DFT results

## hafnium(IV) silicate (HfSiO$_{4}$) [#119]
SevenNet-l3i5 (machine-learned potential) results
mean atomic volume: 11.5 A^3/atom
experiment: HfSiO4 (I41/amd): volume 10.73 Å³/atom (diffraction)

## CaSb2TiS6 [R3]
PBEsol+U results
mean atomic volume: 22.9 A^3/atom

## HgZn$_{3}$S$_{3}$Te [#8]
DFT-r2SCAN results
formation energy from the elements: -0.63 eV atom⁻¹

## HfSnSe$_{2}$Te$_{2}$, two-dimensional crystal
DFT-PBEsol results
remark: doubtful
work function Φ: 5.47 eV

## AuIn$_{3}$ [#139]
DFT (LDA) results
density of electronic states g(E) within roughly 0.2 eV on either side of the Fermi level: 0.454 states/eV per atom
⟨v$_{F}$⟩: 12.62 10⁵ m/s

## ordered Ta$_{0.5}$Nb$_{0.5}$Ru [#123]
AM05 results
density of electronic states g(E) within roughly 0.2 eV on either side of the Fermi level: 0.867 states/eV per atom

## hawleyite (cadmium monosulfide)
HSE06@PBE results
calculated band gap: 1.89 eV
experiment: band gap 2.4 eV (sphalerite)

## RuCoNiSi$_{6}$ [#156], -0.75% biaxial strain in the (0001) plane
DFT-PBEsol results
density of electronic states g(E) within roughly 0.2 eV on either side of the Fermi level: 0.338 states/eV per atom